First-principles data

Mg substituting for Cu (site 1 of 2) in Cu3SbS4 (Pmn21) (1 in 12) was studied in optPBE-vdW (remark: doubtful: it includes the strain energy of another functional's geometry), where its substitution energy equals -2.1 eV.
A film with its surfaces parallel to the (100) planes of HfSc5N4 (thickness: approx. 13 Å, indexing: ordered cell, substitution: Bi for outermost Sc) was studied in DFT (LDA), where its near-Fermi-level density of states (DOS, window half-width ≈ 0.2 eV) equals 0.249 states/eV per atom.
Within SCAN+rVV10, Mg2Sc2Cu (I4/mmm) (remark: doubtful: the average over energy may be far from the value at the Fermi level itself, and can even change the other way) is found to have a near-Fermi-level density of states (DOS, window half-width ≈ 0.4 eV) of 0.766 states/eV per atom.
The neutral In vacancy (V_In) (site 5 of 5) in orthorhombic GaIn5P2Sb4 (Pmm2) (supercell size: 24 atoms) was studied in DFT-r2SCAN, where its theoretical E_gap (HOMO-LUMO) equals 0.000 eV.
Within DFT-PBEsol, a film with its surfaces parallel to the (110) planes of AlNiLaMg (thickness: approx. 8 Å, indexing: ordered cell, substitution: Ga for outermost Al) is found to have a ⟨d_NN⟩ of 2.527 Å, a distance between the outermost atomic planes of 6.883 Å and a nearest-neighbor distance between a substituted site and the rest of the film of 2.420 Å.
Within DFT-PBEsol, Li replacing Zn (Li_Zn) (next to 4 Ca and 4 La) in tetragonal Zn3La2Ca (P4/mmm) (1 in every 12 substituted) is found to have a near-Fermi-level density of states (DOS, window half-width ≈ 0.4 eV) of 0.834 states/eV per atom.
Within DFT-PBEsol, cubic BiAgSr (F-43m) is found to have a mean atomic volume of 29 Å^3/atom. In experiments on BiAgSr (P63/mmc), the volume is 29.10 Å³/atom (diffraction).
A neutral In-on-Sn antisite (In_Sn) (site 2 of 3) in tetragonal Sn4Rh3InSr2 (P-4m2) (30-atom supercell, elemental reference states) was studied in OFR2 (remark: doubtful: it includes the strain energy of another functional's geometry), where its formation energy E_f equals 0.3 eV.